Simulation summary

Calculations on NbAu2 (space group P6/mmm) with r2SCAN-L yield a volume of 18 Å³/atom. In experiments on it, the volume is 16.89 Å³/atom (diffraction).
Calculations on rutile-type IrO2 with PET-MAD (a learned potential that was trained on r2SCAN), at its own relaxed structure and not DFT's yield a volume of 11 Å³/atom. As measured, it has a volume of 10.68 Å³/atom (diffraction).
Calculations on LiYF4 (space group I41/a) with RPBE yield a volume of 13 Å³/atom. Measurements on it find a volume of 11.93 Å³/atom (diffraction).
Calculations on Co2TiSi (space group Fm-3m) with r2SCAN yield a volume of 12 Å³/atom.
Calculations on Bi2Ga4O9 (space group Pbam) with HSE06 yield a volume of 13 Å³/atom. In experiments on it, the volume is 12.65 Å³/atom (293 K, diffraction).
Calculations on tarapacaite (K2CrO4) with PBEsol yield a volume of 16 Å³/atom. As measured, it has a volume of 16.84 Å³/atom (diffraction).
With MS2, we obtain for L10 PtHg a volume of 17 Å³/atom. In experiments on it, the volume is 16.88 Å³/atom (diffraction).
Calculations on LiF (single point on the r2SCAN geometry) with AFQMC (remark: in a supercell of 8 atoms, carried to the infinite crystal by the RPA) yield a volume of 8 Å³/atom. Experiment gives it a volume of 8.17 Å³/atom (diffraction).
With SCAN, we obtain for Na3WO4Cl (space group P4/nmm) a volume of 16 Å³/atom. In the lab, it shows a volume of 16.83 Å³/atom (293 K, diffraction).
Calculations on Ba2BiFeS5 (space group Pnma) with PBEsol yield a volume of 25 Å³/atom. In experiments on Ba2BiFeS5 (Pnma), the volume is 26.52 Å³/atom (293 K, diffraction).
With AM05, we obtain for long-period superstructure ε-Cu3Sn a volume of 14 Å³/atom. As measured, Cu3Sn (Cmcm) has a volume of 14.27 Å³/atom (293 K, diffraction).
With PBEsol, we obtain for Ba6BiB3S12 (space group P21/c) a volume of 25 Å³/atom. Experiment gives it a volume of 25.68 Å³/atom (293 K, diffraction).
Calculations on ferroelectric SrBi2Nb2O9 with HSE06 yield a volume of 14 Å³/atom. In experiments on SrBi2Nb2O9 (Cmc21), the volume is 13.53 Å³/atom (diffraction).
With RPBE, we obtain for bixbyite In2O3 (space group Ia-3) a volume of 14 Å³/atom. Measurements on In2O3 (Ia-3) find a volume of 12.94 Å³/atom (diffraction).
With AM05, we obtain for pseudowollastonite-type SrSiO3 a volume of 15 Å³/atom. As measured, it has a volume of 14.92 Å³/atom (293 K, diffraction).
With vdW-DF-cx, we obtain for CsTa3O6(SeO3)2 (space group P-3m1) a volume of 16 Å³/atom. When CsTa3O6(SeO3)2 (P-3m1) is measured, the volume is 15.47 Å³/atom (293 K, diffraction).
Calculations on KSb (space group P21/c) with revPBE yield a volume of 42 Å³/atom. When it is measured, the volume is 37.95 Å³/atom (diffraction).
With vdW-DF2, we obtain for HfAu3 (space group Pmmn) a volume of 20 Å³/atom.
With MS2, we obtain for Y2C electride a volume of 23 Å³/atom. In experiments on it, the volume is 22.71 Å³/atom (diffraction).
With revTPSS, we obtain for MnAl2O4 spinel (space group Fd-3m) a volume of 10 Å³/atom.
With PET-MAD (a learned potential that was trained on r2SCAN), at its own relaxed structure and not DFT's, we obtain for NaCl-type LiBr a volume of 20 Å³/atom. As measured, it has a volume of 20.81 Å³/atom (diffraction).
Calculations on MoSi2-type Hf2Cu (space group I4/mmm) with r2SCAN-L yield a volume of 19 Å³/atom. As measured, it has a volume of 18.64 Å³/atom (diffraction).
Calculations on ZrGeO4 (space group I41/a) with vdW-DF3-opt2 yield a volume of 11 Å³/atom. In experiments on it, the volume is 10.41 Å³/atom (diffraction).
Calculations on K2Zn(CN)4 (space group Fd-3m) with r2SCAN yield a volume of 22 Å³/atom. Experimentally, K2Zn(CN)4 (Fd-3m) has a volume of 22.41 Å³/atom (diffraction).